Computed values

Crystal  Space group  System  Method  Remark  Result  measured
Na$_{2}$PtH$_{4}$ (sodium platinum hydride)  I4/mmm, tetragonal  under biaxial strain of +1.5% in the (100) plane  DFT (PBEsol)  doubtful  harmonic mean of the directional hole effective masses 2.154 m_0  -
Si2GeC  P-4m2  -  DFT (PBE)  -  mean atomic volume 15 Å³/atom  -
FeNi$_{3}$Si$_{2}$ (iron nickel silicide)  P$\bar{3}$m1, trigonal  P = 6 GPa  DFT (PBE)  -  DOS within ~0.2 eV of E$_{F}$ 0.558 states/eV per atom; spin polarisation near the Fermi level -9.81 %; largest local magnetic moment (spin contribution) 0.847 μB  -
MgCdS$_{2}$ (magnesium cadmium sulfide)  R3m, rhombohedral  under biaxial strain of -1% in the (0001) plane  HSE06@PBE  -  calculated energy gap 2.9 eV  -
In$_{2}$Ga$_{3}$Al$_{3}$N$_{8}$ (indium gallium aluminum nitride)  Pm, monoclinic  under biaxial strain of +1% in the (100) plane  DFT (PBEsol)  -  longest In bond length in the first coordination shell 2.163 angstrom; ε$_{⊥}$ (normal to the (100) plane) -0.839 %  -
GaB$_{5}$N$_{6}$  P$\bar{6}$2m, hexagonal  -  SevenNet-0+D3(BJ) (machine-learned potential)  doubtful: it relaxed to a cell whose proportions differ from the given one's by over 8%  mean atomic volume 10 Å³/atom  -
CoTiNi$_{2}$Ge$_{4}$ (cobalt titanium nickel germanide)  Pm, monoclinic  under biaxial strain of +1% in the (100) plane  DFT (PBEsol)  -  longest Co bond length in the first coordination shell 2.926 angstrom; ε$_{⊥}$ (normal to the (100) plane) -1.388 %  -
WAsBr  -  ultrathin sheet, ε$_{biax}$ = -0.5% in plane  DFT (PBEsol)  doubtful  DOS within ~0.2 eV of E$_{F}$ 0.217 states/eV per atom  -
CeRu2Si2  I4/mmm  -3% biaxial strain in the (100) plane  DFT-LDA  -  DOS within ~0.2 eV of E$_{F}$ 1.107 states/eV per atom; largest local magnetic moment (spin contribution) 0.000 μB  -
Al$_{4}$P$_{2}$AsSb  Pmm2, orthorhombic  P = 4 GPa  GFN1-xTB (tight binding)  without LO-TO splitting  highest-frequency Γ mode without LO–TO splitting 456 cm^-1  -
PbSnF$_{2}$I$_{2}$  P4mm, tetragonal  -  DFT (PBEsol)  -  effective mass of electrons 0.37 m_0  -
Ta$_{2}$WC$_{3}$ (tantalum tungsten carbide)  C2/m, monoclinic  uniaxial strain ε = -2.4% along [010]  DFT (PBEsol)  -  DOS within ~0.4 eV of E$_{F}$ 0.359 states/eV per atom; tension-positive uniaxial stress -11.37 GPa  -
TaWO$_{4}$ (tantalum tungsten oxide)  Cmmm, orthorhombic  -  WC  doubtful  DOS within ~0.2 eV of E$_{F}$ 0.423 states/eV per atom  -
YTaBr$_{7}$Cl  P1, triclinic  under biaxial strain of +1.2% in the (100) plane  hybrid DFT (HSE06)  -  calculated E$_{g}$ (direct) 2.427 eV  -
Li$_{4}$AsH  I4$_{1}$/a, tetragonal  uniaxial strain ε = -2.25% along [001]  r²SCAN+D3(BJ)-ATM  -  lowest q = 0 optical phonon frequency ν$_{opt}$ (minus sign if imaginary) 92.34 cm^-1; ε$_{∞}$ (isotropic average) 6.154; polarization-averaged long-wavelength refractive index 2.481  -
KMgAs (potassium magnesium arsenide)  P6$_{3}$mc, hexagonal  -  AM05  -  mean atomic volume 33 Å³/atom  -
Li$_{2}$MnCoP$_{2}$ (lithium manganese cobalt phosphide)  P$\bar{4}$m2, tetragonal  under biaxial strain of +1% in the (001) plane  PBE+rVV10L  -  mean atomic volume 13 Å³/atom  -
SrSnO3  Imma  -  MACE-MPA-0 (machine-learned potential)  -  mean atomic volume 14 Å³/atom  SrSnO3 (Pnma): volume 13.13 Å³/atom (diffraction)
Sr$_{4}$ScNbO$_{8}$ (strontium scandium niobium oxide)  C2/m, monoclinic  uniaxial strain ε = +1% along [010]  DFT-LDA  -  calculated energy gap 2.2 eV  -
1T-SnSe$_{2}$  P$\bar{3}$m1, trigonal  under biaxial strain of -1% in the (0001) plane  PBEsol+D3(BJ)  -  lowest q = 0 optical phonon frequency ν$_{opt}$ (minus sign if imaginary) 132.1 cm^-1  -
TiTaNbN3  Pmm2  +2% uniaxial strain along [001]  PET-MAD-S 1.6 (machine-learned potential)  -  mean atomic volume 11 Å³/atom  -
ZrSn$_{3}$S$_{8}$ (zirconium tin sulfide)  R$\bar{3}$m, rhombohedral  uniaxial strain ε = -0.8% along [0001]  WC  -  effective mass of electrons 0.30 m_0  -
ZrTaAlC (zirconium tantalum aluminum carbide)  P6$_{3}$mc, hexagonal  -  DFT (PBEsol)  -  DOS within ~0.4 eV of E$_{F}$ 0.333 states/eV per atom  -
TaTi2Co8Ni  Pmm2  -  DFT (PBEsol)  -  DOS within ~0.4 eV of E$_{F}$ 1.006 states/eV per atom; spin polarisation near the Fermi level -55.95 %; largest local magnetic moment (spin contribution) 1.084 μB  -